Calculated properties

## W3MoS3Se5 (P3m1), at 4.5 GPa
LDA results
volume: 17.4 Å³/atom

## AgGaSn2 intermetallic (P4/mmm, No. 123)
PBEsol results
volume: 21.7 Å³/atom

## indium tin antimonide (InSnSb) (P3m1, No. 156), -1.5% uniaxial strain along [0001]
rev-vdW-DF2 results
volume: 29.8 Å³/atom

## magnesium silicide (Fm-3m, No. 225)
HSE06 results
volume: 21.2 Å³/atom
lab value: volume 21.22 Å³/atom (diffraction)

## InGaTe2 (P3m1), +2.4% biaxial strain in the (0001) plane
HSE06+D3(BJ) results
calculated smallest direct gap: 0.401 eV
energy relative to the unstrained cell: 8.916 meV/atom
mean in-plane stress, positive in tension: 1.868 GPa

## tantalum diselenide (P63/mmc, No. 194)
HSE06 results
volume: 26.3 Å³/atom
lab value: volume 21.58 Å³/atom (diffraction)

## gallium aluminum phosphide (GaAl2P3) (P3m1, No. 156), -1.6% uniaxial strain along [0001]
HSE06 results
calculated band gap: 2.14 eV

## ordered ZnGe0.5Si0.5As2 (I-42m, No. 121)
HISS+SOC results
calculated band gap: 0.61 eV

## TiO2(B) (C2/m)
LDA results
volume: 11.6 Å³/atom
lab value: TiO2 (P42/mnm): volume 10.41 Å³/atom (diffraction)

## beta-indium monoselenide (P63/mmc, No. 194), +2% uniaxial strain along [1-100], other dimensions held
r2SCAN+D3(BJ) results
energy relative to the unstrained cell: 2.501 meV/atom
uniaxial stress, positive in tension: 1.340 GPa

## ordered In0.8Ga0.2As0.6Sb0.4 (R3m, No. 160), +0.5% biaxial strain in the (11-20) plane
optB88-vdW results
volume: 31.8 Å³/atom

## lithium lutetium bismuth telluride (Li2LuBiTe4) (P2/m, No. 10)
PBEsol results
hole mass (harmonic mean over directions): 0.260 m_e
shear modulus (Hill average): 21.59 GPa
Young's modulus (Hill average): 53.78 GPa
Poisson's ratio (Hill average): 0.245
longitudinal speed of sound in a polycrystal: 3.064 km/s